Simulation summary

Crystal  Space group  Functional  ΔHf [eV per atom]  observed
CsAg₃S₂  C2/m  r²SCAN+rVV10  -0.5  -
CsHgSb  P6₃/mmc  HSEsol  -0.5  -
Al2AsP  P-4m2  r²SCAN  -0.7  -
Cl₄O₇  P1  r²SCAN+D4  0.1  -
TlMnS₂  C2/m  r²SCAN  -0.7  -
MoOsB  Pnma  GGA-PBE  -0.1  -
Sr₂CmTaO₆  R3  r²SCAN  -3.3  -
Y2Fe2Co15  R-3m  r²SCAN  -0.1  -
CrBe2C2  P63/mmc  r²SCAN  -0.1  -
LiCo₄O₈  F-43m  r²SCAN  -1.3  -
SrCaGd₂O₅  Cmcm  GGA-PBE  -3.2  -
Sr₂MnP₂  P4/nmm  r²SCAN  -1.1  -
cubic Laves phase NpOs₂  -  r²SCAN  -0.2  -
MgZn3Se4  P-43m  r²SCAN  -1.0  -
ThMnCo4  P-6m2  r²SCAN  -0.1  -
RbClO₄  C2/m  r²SCAN  -0.7  RbClO4 (Pnma): formation enthalpy = -437.2 kJ/mol (298.15 K, evaluated thermochemical table)
Na₇Li  Fm-3m  r²SCAN  0.0  -
Sr₂ReO₅  C2/m  r²SCAN  -2.6  -
Y2Hf4O11  C2  GGA-PBE  -3.5  -
LaNi₄CuSb₃  Cmcm  r²SCAN  -0.4  -
LaCuSi  P6₃/mmc  GGA-PBEsol  -0.6  -
α-BiB₃O₆  C2  HSEsol  -2.3  -
Li₂CuGa  P4/nmm  r²SCAN  -0.2  -
Fe₃ScO₆  R3  GGA-PBE  -1.8  -